Ga3Al2As2Sb3 (space group Imm2)
functional: PET-MAD-S 1.6 (machine-learned potential)
formation energy: -0.3 eV per atom

Ga$_4$SnSe$_7$ (space group No. 7), uniaxial strain ε = +1% along [001]
functional: r²SCAN
volume: 27 Å³ per atom
experimental value: unstrained Ga4SnSe7 (Pc): volume 26.25 Å³/atom (293 K, diffraction)

TiNb$_3$O$_8$ (space group No. 12), (001) biaxial strain, ε$_∥$ = -4.5%, ε$_⊥$ = 0
functional: PBE
density of states within about 0.4 eV of the Fermi level: 0.439 states/eV per atom
energy relative to the unstrained cell: 71.22 meV/atom
mean in-plane stress, positive in tension: -20.72 GPa

Ga3Al2N2Sb3 (space group R3m)
functional: PBE
theoretical band gap: 0.0 eV

HfZr2TiO8 (space group I-4)
functional: PBEsol
volume: 11 Å³ per atom

Li2NiAlO4 (space group C2/m), +1.5% biaxial strain in the (001) plane
functional: SevenNet-l3i5 (machine-learned potential)
energy relative to the unstrained cell: 2.582 meV/atom
mean in-plane stress, positive in tension: 3.163 GPa

ZnSnSSe (space group No. 160)
functional: MACE-MPA-0 (machine-learned potential)
remark: doubtful: it relaxed to a cell whose proportions differ from the given one's by over 8%
volume: 31 Å³ per atom

Pt2GeSi (space group P4/mmm), at 8 GPa
functional: PW91
density of states within about 0.2 eV of the Fermi level: 0.479 states/eV per atom
mean Fermi velocity: 6.648 10⁵ m/s

ZrHf$_5$CN$_5$ (space group No. 8), uniaxial strain ε = -1.6% along [001]
functional: PET-OMat-S (machine-learned potential)
energy relative to the unstrained cell: 3.274 meV/atom
uniaxial stress, positive in tension: -5.540 GPa

Te$_3$MoO$_{12}$ (space group No. 148), ε$_{biax}$ = +1% in the (0001) plane
functional: HSE06@PBE
theoretical smallest direct gap: 3.091 eV

In6P5As (space group C222), +2.4% biaxial strain in the (001) plane, other dimensions held
functional: PBEsol
energy relative to the unstrained cell: 12.46 meV/atom
mean in-plane stress, positive in tension: 3.070 GPa

LaCd2 (space group P6/mmm)
functional: PBEsol
remark: without LO-TO splitting
highest zone-center phonon: 137 cm⁻¹

K2Ca2AsBi (space group P4mm)
functional: LDA
remark: doubtful
hole mass (harmonic mean over directions): 2.012 m_e

Hf2S (space group P63/mmc), -0.8% biaxial strain in the (0001) plane
functional: SCAN
density of states within about 0.2 eV of the Fermi level: 0.403 states/eV per atom

NiPt$_2$CoSi$_4$ (space group No. 6), ε$_{biax}$ = +1.5% in the (001) plane
functional: r²SCAN
volume: 14 Å³ per atom

Mo$_2$WNbSe$_8$ (space group No. 25), ε$_{biax}$ = +1.5% in the (010) plane
functional: LDA
remark: doubtful
density of states within about 0.4 eV of the Fermi level: 0.272 states/eV per atom

V$_3$Se$_4$, isolated sheet
functional: PW91
magnetic moment: 0.9 μB per atom

ordered Sn$_{0.5}$Ge$_{0.5}$Se$_{0.5}$Te$_{0.5}$ (space group No. 160)
functional: HSE06
theoretical band gap: 0.8 eV

Cu$_2$AuAsSe$_3$S (space group No. 8), uniaxial strain ε = -3% along [001]
functional: PBE
density of states within about 0.2 eV of the Fermi level: 0.488 states/eV per atom
energy relative to the unstrained cell: 1.142 meV/atom
uniaxial stress, positive in tension: -0.558 GPa

In$_2$Cu$_3$Li (space group No. 164)
functional: PBE
volume: 19 Å³ per atom

ordered InTe$_{0.5}$Se$_{0.25}$S$_{0.25}$ (space group No. 8), ε$_{biax}$ = -1.5% in the (100) plane
functional: HSE06@PBE
theoretical band gap: 0.8 eV

NiCu$_7$ (space group No. 225), (001) biaxial strain, ε$_∥$ = -2.4%, ε$_⊥$ = 0
functional: EAM (force field)
energy relative to the unstrained cell: 13.20 meV/atom
mean in-plane stress, positive in tension: -7.882 GPa

FeB-type TiSi (space group No. 62)
functional: PBE+SOC
theoretical band gap: 0.0 eV
experimental value: band gap 0 eV (metallic, no gap)

Ga$_3$TiN$_4$ (space group No. 221)
functional: SevenNet-0 (machine-learned potential)
lowest optical phonon at the zone centre (negative if imaginary): 115.2 cm⁻¹